Calculated properties

Calculations on Li₅Cl₄Br (I4/mmm, #139) with LDA (VWN) yield an average electron effective mass of 0.44 m_0. With DFT-PBEsol, we obtain for HfZrTiN3 (Imm2) (+1.5% uniaxial strain along [100]) a V/N of 11.0 Å3/atom. Calculations on CuPt-ordered In₂PAs with DFT-PBE yield a V/N of 28.2 Å3/atom. Calculations on W3GeSi5 (Cm) with PET-MAD-S 1.6 (machine-learned potential) yield a V/N of 13.6 Å3/atom. With PET-OMat-S (machine-learned potential), we obtain for CdMg₃Te₄ (Cm, #8) a compression modulus of 35 GPa. Calculations on NaBiS₂ (I4₁/amd, #141) (+3% biaxial strain parallel to (001), zero out-of-plane strain) with DFT-PBEsol yield a mean NN distance of 2.819 Å, a shortest bond length from Bi to its first coordination sphere of 2.793 Å and a longest center-to-vertex distance in the Bi coordination polyhedron of 2.897 Å. In experiments on In0.5Ga1.5O3 (alloy, monoclinic beta-Ga2O3 type (dominant), C2/m), the band gap is 4.55 eV (film). Calculations on InGa₃O₆ (Cm, #8) (ε_[100] = -2%, uniaxial) with DFT-PBE yield a calculated direct gap Eg,dir of 1.728 eV. With HSEsol, we obtain for InScZnO4 (R3m) a calculated direct gap Eg,dir of 3.438 eV. With DFT-r2SCAN, we obtain for HfNb2TiO8 (Pm) a D(E) averaged from about 0.4 eV below to about 0.4 eV above EF of 0.437 states/eV per atom. Calculations on Zr₃Ti₃Hg₂ (R32, #155) (+2% biaxial strain parallel to (10-10), zero out-of-plane strain) with DFT (LDA) yield a calculated Eg of 0.00 eV. Calculations on ZnGa2SiO6 (I4/m) with MACE-MPA-0 (machine-learned potential) yield a V/N of 10.6 Å3/atom. Calculations on K2SnO2 (Immm) (on the lattice of K2ZnO2) with DFT-PBEsol yield a calculated Eg of 0.00 eV. With DFT-PBE, we obtain for SmYMn₄Ge₄ (P4/mmm, #123) a formation enthalpy of -0.48 eV per atom. With DFT-PBE, we obtain for a 2D sheet of FeSe (isotropic in-plane strain of +3%) (remark: doubtful) a mean NN distance of 2.313 Å, a vertical distance between the top and bottom atoms of 2.654 Å, a shortest bond length from Fe to its first coordination sphere of 2.313 Å and a longest center-to-vertex distance in the Fe coordination polyhedron of 2.679 Å. With PBE+D3(BJ), we obtain for HfS₂ (P-3m1, #164) (cell parameters taken from PtS₂) a D(E) averaged from about 0.2 eV below to about 0.2 eV above EF of 0.090 states/eV per atom. Calculations on Cd₅S₃Se₂ (R3m, #160) with PET-OMat-S (machine-learned potential) yield a formation enthalpy of -0.63 eV per atom. Calculations on MgZnO₂ (P3m1, #156) (biaxially strained by +0.75% in the (11-20) plane) with DFT-PBE yield a V/N of 12.4 Å3/atom. With DFT (LDA), we obtain for VMoO₅ (P4/n, #85) (biaxially strained by -2.4% in the (001) plane) a net magnetic moment μ of 0.08 μB per atom. As measured, SnO2 (phase not stated) has a band gap of 3.5 eV (before swift heavy ion irradiation). With HSE06@PBE, we obtain for SnO2 (C2) a calculated Eg of 4.02 eV. With DFT-PBEsol, we obtain for Ni₃Cu₄ (I4/mmm, #139) (at p = 4 GPa) a volumetric strain of -1.981 %. With DFT-PBEsol, we obtain for Cs₂CuScCl₆ (P-3m1, #164) an average electron effective mass of 1.49 m_0. Calculations on PbBi (P4/mmm, #123) (biaxially strained by -2% in the (110) plane) with DFT-PBEsol yield a V/N of 30.3 Å3/atom. Measurements on CuGaSe2 (I-42d) find a formation enthalpy of -316.6 kJ/mol. Calculations on chalcopyrite CuGaSe₂ with DFT-PBE yield a formation enthalpy of -0.49 eV per atom. With DFT-r2SCAN, we obtain for PbSiO₄ (P2₁, #4) a calculated Eg of 1.38 eV.